First-principles data

At the r2SCAN+D4 level, Na2HOBr (space group P2_1/m, #11) shows a volume per atom of 16.4 Å³/atom.

According to DFT (PBEsol), Hf4CN3 (space group I4/mmm, #139) has a volume per atom of 11.6 Å³/atom.

At the DFT (PBEsol) level, Be4Se3O (space group P-43m, #215) shows a volume per atom of 13.9 Å³/atom.

At the PET-MAD-S 1.6 (machine-learned potential) level, Sr2Ga3Al (space group Cm) shows a volume per atom of 23.9 Å³/atom.

At the rVV10 level, ordered In0.5Al0.5P (space group I-42d, #122) ((001)-plane biaxial strain: -1.5%) shows a volume per atom of 23.2 Å³/atom.

At the DFT (r2SCAN) level, MgCdHgS3 (space group Cm, #8) shows a volume per atom of 24.6 Å³/atom.

At the BEEF-vdW level, Co3Al2Si (space group P4/mmm, #123) shows a volume per atom of 11.4 Å³/atom.

According to DFT (PBEsol), strontium telluride (space group P6_3/mmc, #194) has a volume per atom of 36.7 Å³/atom.

According to TM, ScHf2Pt3 (space group P4/mmm) has a volume per atom of 17.9 Å³/atom.

According to r2SCAN+rVV10, Zr2TiS3Se3 (space group R3, #146) has a volume per atom of 23.1 Å³/atom.

According to DFT (r2SCAN), ordered Hf0.5Zr0.5RuP (space group P-4m2, #115) has a volume per atom of 17.5 Å³/atom.

At the r2SCAN+rVV10 level, Zr2Nb2CN3 (space group P4mm, #99) shows a volume per atom of 11.5 Å³/atom.

At the DFT (r2SCAN) level, Fr2KH3 (space group I4/mmm, #139) shows a volume per atom of 30.7 Å³/atom.

At the HISS level, Co2PdPt5 (space group I4/mmm, #139) (uniaxial strain ε = +1.2% along [001]) shows a volume per atom of 14.7 Å³/atom.

When PbSe (Fm-3m) is measured, the volume is 28.67 Å³/atom (298 K, diffraction). According to DFT (LDA), rock-salt lead selenide (space group Fm-3m, #225) has a volume per atom of 27.5 Å³/atom.

According to r2SCAN+D3(BJ)+SOC, MgBeZn4Se2Te4 (space group Cm, #8) has a volume per atom of 25.7 Å³/atom.

At the HSEsol level, Hf5Ta3V4 (space group I4mm) shows a volume per atom of 17.9 Å³/atom.

Measurements on OsB2 (Pmmn) find a volume of 9.18 Å³/atom (diffraction). According to PET-OMat-S (machine-learned potential), orthorhombic osmium diboride (space group Pmmn, #59) has a volume per atom of 9.3 Å³/atom.

According to r2SCAN+D3(BJ), Hf2PtS4Te2 (space group Cm) has a volume per atom of 23.9 Å³/atom.

According to DFT (r2SCAN), BaRh2GeP (space group Fmm2, #42) has a volume per atom of 20.9 Å³/atom.

According to SevenNet-0 (machine-learned potential), Ca4Au4BiSb3 (space group P-43m) has a volume per atom of 27.1 Å³/atom.

According to DFT (r2SCAN), Mg2PI (space group R3m) has a volume per atom of 25.5 Å³/atom.

According to rVV10, ScSnSbTe4 (space group R3m, #160) (uniaxial strain ε = -1% along [0001]) has a volume per atom of 32.5 Å³/atom.

According to DFT (r2SCAN), Nb2TaMo2 (space group I4/mmm, #139) has a volume per atom of 17.0 Å³/atom.

At the r2SCAN+SOC level, Ti3Ir2ZnGa2Al (space group Amm2, #38) shows a volume per atom of 15.0 Å³/atom.

According to DFT (LDA), ordered ReSTe0.75Se0.25 (space group R3m, #160) ((0001)-plane biaxial strain: +1%) has a volume per atom of 20.4 Å³/atom.

As measured, unstrained AgAlS2 (I-42d) has a volume of 20.80 Å³/atom (diffraction). According to PET-OMAD-S (machine-learned potential), chalcopyrite silver aluminum sulfide ((001)-plane biaxial strain: +1.2%) has a volume per atom of 20.8 Å³/atom.

According to DFT (PBEsol), Hg4Se3S (space group Amm2) (-1.5% uniaxial strain along [010]) has a volume per atom of 29.3 Å³/atom.

At the DFT (r2SCAN) level, CuHgInTe3 (space group Cm, #8) shows a volume per atom of 32.0 Å³/atom.

At the revTPSS level, BaRuCuGe2 (space group I-4m2) shows a volume per atom of 20.7 Å³/atom.

According to DFT (r2SCAN), ordered Ba1.25Sr0.75Au (space group Cm, #8) has a volume per atom of 47.5 Å³/atom.

At the r2SCAN+D3(BJ) level, ScSbSeTe2 (space group C2/m, #12) shows a volume per atom of 30.0 Å³/atom.